crystal  space group  system  method  remark  result  measured
ZrCuGa  P-6m2  (11-20) surface, 8.3 Å film  DFT-LDA  doubtful: it includes the strain energy of another functional's geometry  surface energy 2.35 J/m2  -
Sn$_{3}$TeSe$_{3}$(001) surface  No. 11  d$_{slab}$ = 11.6 Å  DFT (PBEsol)  -  surface energy 0.22 J/m2  -
Sr$_{3}$TiFe$_{2}$O$_{9}$  No. 164  Ru$_\text{Fe}$ defect, substituted fraction x = 1/6  DFT (r2SCAN)  -  electronic DOS in a window of about ±0.4 eV centered on the Fermi energy 0.062 states/eV per atom; net μ$_{spin}$ per cell 24 Bohr magnetons; largest atomic spin magnetic moment 3.766 Bohr magnetons  -
ZrAu$_{2}$  No. 139  -  hybrid DFT (HSE06)  -  electronic DOS in a window of about ±0.2 eV centered on the Fermi energy 0.344 states/eV per atom; mean Fermi velocity ⟨v$_{F}$⟩ 2.535 10⁵ m/s  -
Ca2CdSb2  Pnma  -  hybrid DFT (HSE06)  -  atomic volume 30.0 Å³/atom  volume 29.25 Å³/atom (120 K, diffraction)
CrCo5  Amm2  -  DFT (PBEsol)  doubtful  magnetization M 0.75 Bohr magnetons per atom  -
ZnCr$_{2}$Te$_{4}$  No. 227  -  optB88-vdW  -  electronic DOS in a window of about ±0.4 eV centered on the Fermi energy 0.225 states/eV per atom; spin polarization near the Fermi level 69.55 %; largest atomic spin magnetic moment 3.291 Bohr magnetons  -
K$_{2}$MgSnTe$_{4}$  No. 121  -  GW (G0W0 from r²SCAN)  -  calculated smallest direct gap 2.414 eV  -